Experiment gives MgO (rocksalt, Fm-3m) an electron affinity of 0.85 eV (300 K).
Task: estimate the HSE06@PBE result for the (110) face of MgO (slab thickness = 13.4 Å).
Answer: electron affinity (EA) 2.25 eV

Q: What does GGA-PBE give for the (11-20) face of ordered InP0.5Sb0.5 (space group #160) (slab thickness = 4.4 Å)?
A: The electron affinity (EA) is 3.37 eV.

Task: estimate the revPBE result for the (11-20) face of ordered In0.2Al0.8Sb (space group #160) (slab thickness = 6.7 Å).
Answer: electron affinity (EA) 4.48 eV

Task: estimate the HSE06 result for a neutral Sb vacancy in a sheet of BiSbSeTe2 (35-atom cell) (remark: doubtful).
Answer: electron affinity (EA) 5.66 eV

Q: What does LDA give for the (11-20) face of ordered In0.5Ga0.25Al0.25N (space group #156) (slab thickness = 8.4 Å)?
A: The electron affinity (EA) is 4.93 eV.

Task: estimate the GGA-PBE result for the (100) face of orthorhombic ZnGeN2 (slab thickness = 5.5 Å).
Answer: electron affinity (EA) 4.14 eV

Task: estimate the LDA result for a sheet of skippenite (Bi2Se2Te) (2 monolayers).
Answer: electron affinity (EA) 5.04 eV

Task: estimate the PBE+D3(BJ) result for the (0001) face of α-quartz GeO2 (slab thickness = 7.7 Å).
Answer: electron affinity (EA) 5.70 eV

Task: estimate the HSE06 result for the (11-20) face of In2NP (space group #156) (slab thickness = 5.8 Å).
Answer: electron affinity (EA) 4.41 eV

As measured, the (110) surface of InP (F-43m) has an electron affinity of 4.4 eV ((110) face, derived from the photoelectric threshold).
Q: What does GGA-PBEsol give for the (110) face of InP (slab thickness = 10.4 Å)?
A: The electron affinity (EA) is 4.19 eV.

Q: What does LDA give for a sheet of ZrOS (space group P3m1) (2 layers) (remark: doubtful)?
A: The electron affinity (EA) is 3.39 eV.

Q: What does PBE+D3(BJ) give for a sheet of InTe (space group #160) (2 monolayers)?
A: The electron affinity (EA) is 4.08 eV.

Q: What does GGA-PBEsol give for the (100) face of HfLi2O3 (space group #12) (slab thickness = 9.3 Å)?
A: The electron affinity (EA) is 1.97 eV.

Experiment gives La2O3 (P-3m1) an electron affinity of 1.9 eV.
Q: What does HSE06@PBE give for the (0001) surface of hexagonal La2O3 (space group P-3m1) (18.1 Å film)?
A: The electron affinity (EA) is 0.92 eV.

Q: What does revPBE give for the (110) surface of CdBiS2Br (space group C2/m) (7.8 Å film)?
A: The electron affinity (EA) is 4.06 eV.

As measured, BN (cubic, F-43m) has an electron affinity of -0.3 eV.
Task: estimate the LDA result for a sheet of BN (space group #187) (2 monolayers) (remark: doubtful).
Answer: electron affinity (EA) 1.81 eV

Task: estimate the HSE06@PBE result for the (010) face of Ga2InAs3 (space group #36) (slab thickness = 3.5 Å).
Answer: electron affinity (EA) 3.29 eV

Task: estimate the GGA-PBEsol result for the (010) face of SnGeSb2Te5 (space group #8) (slab thickness = 6.1 Å).
Answer: electron affinity (EA) 3.78 eV

Task: estimate the GGA-PBEsol result for the (110) face of AgO4I (space group #121) (slab thickness = 14.7 Å).
Answer: electron affinity (EA) 6.40 eV

Q: What does GGA-PBEsol give for the (100) face of TaYO4 (space group #119) (slab thickness = 8.0 Å)?
A: The electron affinity (EA) is 3.08 eV.

Task: estimate the GGA-PBE result for the (11-20) face of Ge2SbAuTe5 (space group #156) (slab thickness = 6.5 Å).
Answer: electron affinity (EA) 4.37 eV

Q: What does r²SCAN give for a sheet of SnSSe (remark: doubtful)?
A: The electron affinity (EA) is 5.23 eV.

Q: What does GGA-PBE give for the (010) face of ordered Mg0.25Cd0.25Zn0.5O (space group #8) (slab thickness = 5.1 Å)?
A: The electron affinity (EA) is 4.27 eV.

Task: estimate the GGA-PBEsol result for the (010) face of Ge2Sb2Te5 (space group #8) (slab thickness = 6.0 Å).
Answer: electron affinity (EA) 3.86 eV